Computed values

## NbRhO4(110) surface in I4_1md, 11.9 Å slab
WC results
theoretical smallest valence-to-conduction band gap at the same k-point: 0.502 eV

## PbKP(11-20) surface in P6_3mc, 4.1 Å slab
HSE06 results
theoretical smallest valence-to-conduction band gap at the same k-point: 1.512 eV

## CdAs2(100) surface in P4_12_12, 8.4 Å slab
HSE06 results
theoretical smallest valence-to-conduction band gap at the same k-point: 0.853 eV

## AsSeCl in P2_1/m
HSEsol results
theoretical smallest valence-to-conduction band gap at the same k-point: 1.514 eV

## SbSeCl in C2/m, sheet, layer count 1
HISS results
theoretical smallest valence-to-conduction band gap at the same k-point: 2.287 eV
reciprocal of the direction-averaged inverse hole effective mass: 0.646 m0

## Ga5P2As2Sb(100) surface in C2, 13.4 Å slab
HSE06 results
theoretical smallest valence-to-conduction band gap at the same k-point: 1.515 eV

## PbMgF6(11-20) surface in R-3, 8.0 Å slab
HSE12 results
theoretical smallest valence-to-conduction band gap at the same k-point: 5.247 eV

## CsS3(010) surface in P-1, 9.1 Å slab
HSE06 results
theoretical smallest valence-to-conduction band gap at the same k-point: 2.976 eV

## Sn3O4(100) surface in Pbam, 10.9 Å slab
GW (G0W0@r2SCAN) results
theoretical smallest valence-to-conduction band gap at the same k-point: 2.334 eV

## OsSr2H6 in Fm-3m
r2SCAN results
theoretical smallest valence-to-conduction band gap at the same k-point: 2.845 eV

## AgMgRbTe2, (100) film, approximately 9 Å thick
PBEsol+D3 results
theoretical smallest valence-to-conduction band gap at the same k-point: 1.343 eV

## In2Te5 in C2/m, sheet, 2L
r2SCAN+D3(BJ)-ATM results
theoretical smallest valence-to-conduction band gap at the same k-point: 1.476 eV

## AlSb in P42/mnm, (110) surface, 13.3 Å film
HISS+SOC results
theoretical smallest valence-to-conduction band gap at the same k-point: 1.381 eV
measured: bulk AlSb (F-43m): smallest direct gap = 2.3 eV

## δ-GaSe, sheet, layer count 1
rev-vdW-DF2 results
theoretical smallest valence-to-conduction band gap at the same k-point: 2.023 eV
measured: GaSe (P63mc): band gap = 2.3 eV (film, 3 layers, 77 K, scanning tunnelling spectroscopy)

## AlIn4P2As3(010) surface in Cm, 6.3 Å slab
HISS results
theoretical smallest valence-to-conduction band gap at the same k-point: 1.544 eV

## Cu2BaSb2Se6(010) surface in P-1, 6.8 Å slab
HSE06 results
theoretical smallest valence-to-conduction band gap at the same k-point: 1.294 eV

## K2ZnF4 in I4/mmm, (100) surface, 10.2 Å film
HSE06 results
theoretical smallest valence-to-conduction band gap at the same k-point: 6.535 eV

## CsCNSe(100) surface in Pnma, 8.1 Å slab
HSE06 results
theoretical smallest valence-to-conduction band gap at the same k-point: 4.719 eV

## BiAuO2, (001) film, ≈12-Å-thick layer with the outermost Bi substituted by As, indices in the ordered crystal's lattice basis
HSE06 results
theoretical smallest valence-to-conduction band gap at the same k-point: 2.599 eV

## LaK3F6(010) surface in C2/m, 13.3 Å slab
HSE06 results
theoretical smallest valence-to-conduction band gap at the same k-point: 7.147 eV

## InYSe3 in P2_1/m
PBEsol results
theoretical smallest valence-to-conduction band gap at the same k-point: 1.266 eV

## α-SnSe
GLLB-SC results
theoretical smallest valence-to-conduction band gap at the same k-point: 1.446 eV
measured: smallest direct gap = 1.2 eV (orthorhombic, 300 K)

## LiZrRhPb in F-43m
HISS+SOC results
theoretical smallest valence-to-conduction band gap at the same k-point: 2.148 eV

## CdS(11-20) surface in R3m, 4.1 Å slab
HSE06 results
theoretical smallest valence-to-conduction band gap at the same k-point: 3.276 eV
measured: bulk CdS (P63mc): band gap = 2.42 eV